Calculated properties

Co2CdO3 [I-4m2] by PET-OMat-S (machine-learned potential) (remark: not the ground state; without LO-TO splitting) → top optical phonon 480 cm-1
AlLuLa2O6 [R3] by MACE-MPA-0 (machine-learned potential) (remark: without LO-TO splitting) → top optical phonon 582 cm-1
wurtzite MgO, shear strain of +2.25% between the [1-100] and [11-20] directions by rigid-ion Morse (force field) (remark: without LO-TO splitting) → top optical phonon 611 cm-1; vs observed: unstrained MgO (rocksalt, Fm-3m): highest zone-centre phonon 396.5 cm⁻¹ (single crystal, 295 K, infrared reflectance)
Ga5InAs6 [P3m1] by r2SCAN meta-GGA (remark: without LO-TO splitting) → top optical phonon 278 cm-1
cubic NbC by DFT (PBEsol) (remark: without LO-TO splitting) → top optical phonon 542 cm-1; vs observed: zone-centre TO phonon 567 cm⁻¹ (zone-centre optical mode, TO and LO not distinguished)
Hf2SnSrO6 [P4/mmm] by SevenNet-l3i5 (machine-learned potential) (remark: without LO-TO splitting) → top optical phonon 729 cm-1
ordered Si0.5Ge0.5 [P2_1/m], biaxially strained by +2% in the (001) plane, cell otherwise fixed by DFT (PBEsol) (remark: without LO-TO splitting) → top optical phonon 466 cm-1; vs observed: Si0.5Ge0.5 (diamond-type random alloy, Fd-3m): highest zone-centre phonon 490 cm⁻¹ (film, 300 K, Raman scattering)
ordered InSe0.5S0.5, freestanding sheet by DFT (PBE) (remark: without LO-TO splitting) → top optical phonon 261 cm-1
BaSrRuHfO6 [F-43m] by MACE-MPA-0 (machine-learned potential) (remark: without LO-TO splitting) → top optical phonon 755 cm-1
LiCuIBr [P3m1] by r2SCAN meta-GGA (remark: without LO-TO splitting) → top optical phonon 290 cm-1
NaTl-type GaLi by optB86b-vdW (remark: without LO-TO splitting) → top optical phonon 359 cm-1
SiO2 [P6_322], P = 8 GPa by MACE-MPA-0 (machine-learned potential) (remark: without LO-TO splitting) → top optical phonon 1302 cm-1; vs observed: SiO2 (P42/mnm) at ambient pressure: highest zone-centre phonon 966.2 cm⁻¹ (Raman)
AlYN2 [P4/mmm] by DFT (PBE) (remark: without LO-TO splitting) → top optical phonon 593 cm-1
ScYO3 [R32] by r2SCAN meta-GGA (remark: without LO-TO splitting) → top optical phonon 612 cm-1
Sn2LiAs2 [R-3m] by DFT-LDA (remark: without LO-TO splitting) → top optical phonon 264 cm-1
3R-MoS2 [R3m], P = 6 GPa by PBE+D3(BJ) (remark: without LO-TO splitting) → top optical phonon 474 cm-1; vs observed: MoS2 (P63/mmc) at ambient pressure: highest zone-centre phonon 470 cm⁻¹ (300 K, infrared reflectivity)
Bi2Te3, freestanding sheet, biaxial in-plane strain ε = +2.25% by DFT-LDA (remark: without LO-TO splitting) → top optical phonon 146 cm-1
WO3 [Pm-3m], uniaxial strain ε = -1% along [110] by vdW-DF-C09 (remark: without LO-TO splitting) → top optical phonon 609 cm-1
NiCo2Fe3 [Cmmm] by MACE-MPA-0 (machine-learned potential) (remark: without LO-TO splitting) → top optical phonon 249 cm-1
PbZnAc2 [Fm-3m] by PET-OMat-S (machine-learned potential) (remark: without LO-TO splitting) → top optical phonon 85 cm-1
BaPtSi3 [I4mm], -1% uniaxial strain along [001] by DFT (PBEsol) (remark: without LO-TO splitting) → top optical phonon 357 cm-1
HfSSe [C2/m], shear strain of +2.25% between the [010] and [001] directions by optB88-vdW (remark: without LO-TO splitting) → top optical phonon 307 cm-1
Rh2Th [P6_3/mmc], P = 3 GPa by DFT (PBEsol) (remark: without LO-TO splitting) → top optical phonon 162 cm-1
wurtzite CdS, biaxially strained by +2.4% in the (0001) plane, cell otherwise fixed by DFT (PBEsol) (remark: without LO-TO splitting) → top optical phonon 278 cm-1; vs observed: CdS (F-43m): highest zone-centre phonon 246 cm⁻¹ (film, 4.1 nm, 100 K, in situ resonant Raman)